HSE06 hybrid DFT run on elemental tantalum (Ta) [Im-3m, #229], -1.5% biaxial strain in (111), no Poisson relaxation finished: average DOS within approximately ±0.2 eV of the Fermi level = 1.048 states/eV per atom, avg. Fermi velocity vF = 7.280 10⁵ m/s, E_strained − E_unstrained = 11.60 meV/atom, average in-plane stress (σxx + σyy)/2 (tensile > 0) = -7.288 GPa
MACE-MPA-0 (machine-learned potential) run on Ta2TiCo9 [P-3m1, #164] finished: K0 = 222 GPa
GFN1-xTB (tight binding) run on BeCu2Cl4 [I-42m, #121] finished: lowest zone-center optical phonon frequency (negative if imaginary) = 77.60 cm-1
LAK run on ordered Cs2AuSb0.5P0.5 [Amm2, #38] finished: V/N = 40.7 A^3/atom
r2SCAN meta-GGA run on AgCu8 [I4/mmm, #139], ε_biax = +1.6% in the (001) plane (remark: doubtful: the k-mesh, or the interpolation on it, may be too coarse) finished: average DOS within approximately ±0.2 eV of the Fermi level = 0.284 states/eV per atom
HSE06 hybrid DFT run on WMoRu2 [I4/mmm] (remark: doubtful: it includes the strain energy of another functional's geometry) finished: E_form = 0.09 eV per atom
r2SCAN meta-GGA run on CsAcSe2 [R-3m, #166] finished: V/N = 39.0 A^3/atom
mBEEF run on AlW2Mo5 [I4/mmm, #139] finished: average DOS within approximately ±0.2 eV of the Fermi level = 0.683 states/eV per atom
r2SCAN meta-GGA run on Hg3S2Te [I-4m2] (remark: doubtful: two programs disagree under PBEsol) finished: E_form = -0.17 eV per atom
r2SCAN meta-GGA run on YAP (yttrium monoaluminate), ε_biax = -0.8% in the (001) plane finished: V/N = 10.1 A^3/atom; vs experiment: unstrained YAlO3 (P63/mmc): volume = 12.34 Å³/atom (diffraction)
PET-OMat-S (machine-learned potential) run on Ti4Ru3In [P4/mmm, #123] finished: lowest zone-center optical phonon frequency (negative if imaginary) = 106.9 cm-1
HSE06 hybrid DFT run on karrooite (magnesium dititanate) finished: computed minimum direct band gap = 4.587 eV; vs experiment: band gap = 3.6 eV (298 K)
r2SCAN+D4 run on MgPSe2Br [C2/m] (remark: doubtful: it includes the strain energy of another functional's geometry) finished: E_form = -0.81 eV per atom
HSE06 hybrid DFT run on ZrCo2P2 [P-3m1, #164], uniaxially strained by +2% along [11-20] (remark: without LO-TO splitting) finished: highest optical phonon frequency at Γ = 425 cm-1
r2SCAN meta-GGA run on Mg3CoMn6O16 [P3m1, #156] (remark: not the ground state) finished: K0 = 165 GPa
DFT (PBEsol) run on VPdSi2 [P4/mmm] finished: average DOS within approximately ±0.2 eV of the Fermi level = 0.639 states/eV per atom, avg. Fermi velocity vF = 4.192 10⁵ m/s, orientationally averaged unscreened plasma frequency = 5.821 eV, ħω_p,ab = 6.288 eV, Drude plasma frequency for light polarized along c = 4.752 eV, ⟨ρλ⟩ (orientational average) = 7.970 10⁻¹⁶ Ω m²